{"formula": "Na2Au", "sg": "Fm-3m, No. 225", "xc": "r2SCAN", "density [g cm⁻³]": 4.86, "formation energy with respect to competing phases [meV/atom]": 99, "atomization energy per atom [eV per atom]": 2.04, "N(E_F) [per eV per atom]": 0.74}
{"formula": "GeNb2O6", "sg": "C2/c, No. 15", "xc": "r2SCAN+rVV10", "total magnetic moment per atom [μ_B/atom]": 0.00}
{"formula": "Cs2CdGeI6", "sg": "Fm-3m, No. 225", "xc": "r2SCAN, harmonic", "min. optical phonon freq. at Γ (DFT-r2SCAN, neg. if imag.) [1/cm]": -14, "frequency of the top phonon branch at Γ at the r2SCAN level, ignoring LO-TO splitting [1/cm]": 126, "minimum r2SCAN phonon frequency at cell-doubling zone-boundary points (negative if imaginary) [1/cm]": -46, "frequency of the leading phonon instability in r²SCAN (negative, 0 if no mode is unstable) [1/cm]": -46, "max. phonon freq. (r2SCAN) [1/cm]": 139}
{"formula": "ZrNb8", "sg": "R-3, No. 148", "case": "(2-1-13) facet", "xc": "r2SCAN", "electron work function [eV]": 4.48}
{"formula": "Cs3ScSi2O6F2", "sg": "P-3m1, No. 164", "xc": "r2SCAN", "volume per atom [A^3/atom]": 17.0}
{"formula": "PbMg2O4", "sg": "Imma, No. 74", "case": "bands: hse06, direction: fastest, kelvin: 300, field: 100, length: 50", "xc": "ensemble Monte Carlo (on r2SCAN's valleys corrected by HSE06)", "maximum of the electron velocity–field curve [10⁷ cm/s]": 2.30, "E-field to attain 90% of max. electron velocity [kV/cm]": 310, "electron drift velocity at 100 kV/cm [10⁷ cm/s]": 1.30, "mean electron energy ⟨E⟩ (F = 100 kV/cm) [eV]": 0.059, "average electron transit velocity for the first 50 nm traveled in a 100 kV/cm field [10⁷ cm/s]": 1.23, "longitudinal electron mobility (∥ E, Monte Carlo) [cm² V⁻¹ s⁻¹]": 300}
{"formula": "Ni2Co3O9", "sg": "P-1, No. 2", "case": "gap: HSE06, wavelength: 365, period: 100, width: 30, height: 150", "xc": "Meep, on r2SCAN", "wire-grid polarizer extinction ratio at 365 nm [dB]": 23.5, "transmittance of the wire-grid polariser at a wavelength of 365 nm [%]": 66}
{"formula": "Ga2As2HBr", "sg": "R3m, No. 160", "xc": "r2SCAN+rVV10", "elastic shear modulus [GPa]": 23, "E-modulus [GPa]": 58}
{"formula": "Ca2CrRe2O12", "sg": "Pba2", "case": "(111) surface, no spin", "xc": "r2SCAN", "remark": "perhaps lowered by a distortion", "surface energy [J/m2]": 0.34}
{"formula": "Mg2Hf2PdCdB6", "sg": "P3m1", "xc": "r2SCAN", "bulk resistivity at room temperature [μΩ-cm]": 18.8}
{"formula": "LiAlP2S6", "sg": "P-31c", "case": "(0001) surface", "xc": "r2SCAN+rVV10", "surface energy [J/m2]": 0.11}
{"formula": "zinc-blende BeTe", "xc": "r2SCAN with spin-orbit coupling", "valence-band-edge valley splitting calculated with r²SCAN [meV]": 0.000}
{"formula": "Ba4GaAl5MoO16", "sg": "I-4m2, No. 119", "case": "temperature: 300, mass of: Mo, mass: 183.8", "xc": "Boltzmann equation in the hybrid HSE06, with Mo's mass set to 183.8", "phonon ⟨Γ/ω⟩ at room temperature (HSE06, BTE, modified mass for one element) [%]": 14.96}
{"formula": "Ti3ZnN", "sg": "Pm-3m, No. 221", "xc": "PBEsol", "formation energy from the elements [eV per atom]": -0.98}
{"formula": "ScS", "sg": "P63/mmc, No. 194", "case": "(20-21) facet", "xc": "r2SCAN+rVV10", "electron work function [eV]": 3.68}
{"formula": "NiPt3O4", "sg": "Fmmm, No. 69", "xc": "r2SCAN+U", "maximum local magnetic moment [μ_B]": 1.48, "saturation magnetic polarisation J_s [T]": 0.00, "absolute value of the spin polarization at E_F [%]": 0.00, "FM stabilisation energy against the most favourable competing order [meV per magnetic atom]": -4}
{"formula": "LaIr4Ge3P9", "sg": "R3", "xc": "r2SCAN", "volume per atom [A^3/atom]": 16.4}
{"formula": "TmY7Ac8O24", "sg": "P1", "xc": "r2SCAN", "ε_∞": 4.11, "frequency of the lowest Γ-point optical mode [1/cm]": 38, "highest Γ-point phonon frequency including LO–TO splitting [1/cm]": 600, "average frequency ω_avg of the polar lattice vibrations [1/cm]": 84}
{"formula": "Y2Mg3Ru", "sg": "P4/mmm, No. 123", "xc": "r2SCAN", "bulk modulus [GPa]": 52}
{"formula": "high-temperature GeS2", "xc": "r2SCAN+rVV10", "LTC in the direction of easiest heat flow at room temperature from the phonon Boltzmann equation at the r2SCAN level [W/mK]": 1.57}
{"formula": "ScSbTe3", "sg": "R3m, No. 160", "case": "temperature: 600, bands: hse06, carriers: holes, doping: 19", "xc": "perturbation theory (r2SCAN)", "ε_∞ (AMSET input)": 18.0}
{"formula": "Cu3Nb2O8", "sg": "P-1", "xc": "HSE06", "remark": "without scattering by spins", "a-axis lattice thermal conductivity at room temperature (BTE, HSE06) [W/mK]": 7.97, "κ_lat along the b axis at room temperature from the phonon Boltzmann equation in HSE06 [W/mK]": 7.66, "c-axis κ_l at room temperature obtained by solving the BTE at the HSE06 level [W/mK]": 4.83, "isotropic average of κ_l at room temperature in the absence of isotopic disorder (HSE06 Boltzmann transport calculation) [W/mK]": 6.62, "HSE06 BTE lattice thermal conductivity κ_L in the best-conducting direction at room temperature [W/mK]": 8.96, "experiment": "thermal conductivity = 6.1 W/(m K) (polycrystal, 95% dense, 295 K, xenon flash)"}
{"formula": "CsNaY2In(O2)F9", "sg": "Amm2, No. 38", "case": "(010) facet", "xc": "r2SCAN+rVV10", "surface energy [J/m2]": 0.60}
{"formula": "Ge2Te3", "sg": "P-31m, No. 162", "xc": "r2SCAN", "formation energy from the elements [eV per atom]": -0.03}